DFT results

BEEF-vdW run on beta-silicon nitride finished: volume = 10.6 Å³/atom; vs experiment: volume 10.39 Å³/atom (200 K, diffraction)
BLYP run on MoNi2Ru (P4/mmm, #123) finished: volume = 13.4 Å³/atom
rVV10 run on MoS4Ti (R3m, #160), -0.8% [1-100] uniaxial strain finished: volume = 18.8 Å³/atom
r²SCAN run on Sr2YAgSe4 (P2/m), at 2 GPa finished: volume = 26.4 Å³/atom
HSE run on Ag2GeS2Se2Sr (C2, #5) finished: volume = 24.5 Å³/atom
vdW-DF3-opt2 run on NOP (Cc, #9), (001)-plane biaxial strain: +3% finished: volume = 13.0 Å³/atom
HSE run on Ga4Mn (Im-3m, #229) finished: volume = 18.1 Å³/atom
rSCAN run on Si (Ia-3), at 4 GPa finished: volume = 17.6 Å³/atom; vs experiment: Si (Ia-3) at ambient pressure: volume 18.26 Å³/atom (diffraction)
r²SCAN run on Hg4SSe3 (Amm2, #38), at 4 GPa finished: volume = 27.9 Å³/atom
r²SCAN+rVV10 run on SiGe2 (Pnnm) finished: volume = 17.9 Å³/atom
SOGGA11-X run on Cs3I4K (Cmmm, #65) finished: volume = 55.0 Å³/atom
r²SCAN run on BiCa2MgN (P4/mmm, #123) finished: volume = 21.3 Å³/atom
GGA-PBEsol run on Cl6CsInTl2 (R3, #146) finished: volume = 34.3 Å³/atom
PET-OMat-S (machine-learned potential) run on B2 CoTi (Pm-3m, #221), (110)-plane biaxial strain: +3% finished: volume = 13.7 Å³/atom
MACE-MPA-0+D3(BJ) (machine-learned potential) run on SrRuTeO6 (P312), -1.6% uniaxial strain along [0001] finished: volume = 14.3 Å³/atom
optPBE-vdW run on GeSe6SiZn2 (R3, #146) finished: volume = 23.5 Å³/atom
OFR2 run on C2N3Nb5 (P-6m2, #187) finished: volume = 11.0 Å³/atom
rVV10 run on Nb4S3Te5 (Cm, #8) finished: volume = 25.3 Å³/atom
PET-OMat-S (machine-learned potential) run on AlMg3 (Pm-3m, #221) finished: volume = 21.0 Å³/atom
r²SCAN0 run on K2InScS4 (P-3m1) finished: volume = 23.3 Å³/atom
r²SCAN run on MgO2Zn (P4/nmm, #129) finished: volume = 9.5 Å³/atom
GGA-PBEsol run on CLu4S3 (I4/mmm, #139) finished: volume = 17.8 Å³/atom
r²SCAN run on Sr2ZnTe2F2 (P-4m2), +1.2% biaxial strain in the (100) plane finished: volume = 24.4 Å³/atom
GGA-PBEsol run on Ga6HfZr (P4/mmm, #123) finished: volume = 16.7 Å³/atom